Calculated properties

r²SCAN predicts that FeAl (Pm-3m) has a mean density of states in a window of roughly ±0.4 eV centred on E_F of 1.026 states/eV per atom, a DOS spin polarization near E_F of -79.30 % and a highest spin magnetic moment among all atomic sites of 0.835 μB. As measured, it has an ordered moment of 0 μB (for Fe).

vdW-DF-cx predicts that the (11-20) surface of Lu2O2Se (P63/mmc) (5.6 Å film) has a calculated electronic band gap of 2.0 eV.